PET-OMat-S (machine-learned potential) run on C11b Ti2Pd finished: cell volume per atom = 16.2 A^3/atom [experimental value: volume 16.00 Å³/atom (diffraction)]
PBE0@PBE run on open-framework silicon (Si24), (001) facet, hydrogen-terminated film, 6.4 Å thick finished: computed minimum direct band gap = 2.023 eV [experimental value: bulk Si (Cmcm): smallest direct gap 1.51 eV (single crystal, optical absorption)]
LAK run on WO3 (tungsten trioxide) (space group Pm-3m), neutral O vacancy, 32 atoms per supercell (remark: doubtful: the moment doesn't fit the electron count, so bands are partly filled on this k-mesh) finished: total spin magnetic moment of the cell = 0.666 μ_B, maximum atom-resolved spin moment = 0.173 μ_B
PBEsol run on (001)-oriented HfTi2V2N5 surface (space group Immm), 22.4-Å-thick slab finished: surface energy per unit area = 2.85 J m⁻²
PBE+D3 run on MgCdHgTe3 (space group P3m1), Sb incorporated on the Te sublattice (next to 4 Mg), 1 out of 24 (remark: doubtful: the moment doesn't fit the electron count, so bands are partly filled on this k-mesh) finished: total spin magnetic moment of the cell = 0.545 μ_B, maximum atom-resolved spin moment = 0.121 μ_B
HSE06@PBE run on InTe (indium monotelluride) (space group P63/mmc), free-standing 2D crystal, 2 monolayers finished: computed VBM–CBM gap = 1.43 eV [experimental value: InTe (P63/mmc): band gap 1.8 eV (film, 2 layers, scanning tunnelling spectroscopy)]
r²SCAN run on Ta2O5 (tantalum pentoxide) (space group Cmmm), (010) facet, 19.5-Å-thick slab finished: surface energy per unit area = 0.79 J m⁻²
PBE run on AgReO4 (space group I41/a) finished: cell volume per atom = 15.1 A^3/atom [experimental value: volume 14.18 Å³/atom (297 K, diffraction)]
r2SCAN+D3(BJ) run on ordered BiSbTe1.25Se1.75 (space group P2/m) (remark: doubtful: it includes the strain energy of another functional's geometry) finished: ΔE_mix vs. C2/m BiSbTe3 and C2/m BiSbSe3 = -3.823 meV/atom
HSE03 run on Sc2Ge2S5 (space group P-3m1), free-standing 2D crystal, 2 monolayers finished: computed VBM–CBM gap = 1.29 eV
LDA (VWN) run on TiSi (titanium monosilicide) (space group Cmmm) finished: density of electronic states g(E) within roughly 0.2 eV on either side of the Fermi level = 0.569 states/eV per atom
PBE+D3(BJ) run on TiGePTe2 (space group R3m), sheet, 2 layers finished: density of electronic states g(E) within roughly 0.2 eV on either side of the Fermi level = 0.447 states/eV per atom